Simulation summary

Formula; Space group; Case; Method; Atomic volume [Å³ per atom]; observed
ZrTi2N3; I4/mmm; -1.5% uniaxial strain along [100]; MACE-MPA-0 (machine-learned potential); 10.6; -
monoclinic Si4TaV; P2; (001) plane strained biaxially by +3%; PET-MAD-S 1.6 (machine-learned potential); 14.0; -
Sn2SSe; Pmm2; -1.5% uniaxial strain along [010]; DFT (PBEsol); 24.9; -
trigonal Hg6S2Se3Te; P3m1; -; r2SCAN+D4; 29.1; -
monoclinic ClHg2P3; C2/c; -0.8% uniaxial strain parallel to [100]; DFT (PBEsol); 21.6; -
simple cubic Ge; Pm-3m; -; DFT-LDA; 18.5; Ge (Fd-3m): volume = 22.63 Å³/atom (diffraction)
BaSrZrTiO6; I-4; -; DFT (PBEsol); 13.2; -
orthorhombic NbSn2; Fddd; +2.4% uniaxial strain parallel to [001]; PET-MAD-S 1.6 (machine-learned potential); 22.7; unstrained NbSn2 (Fddd): volume = 22.12 Å³/atom (diffraction)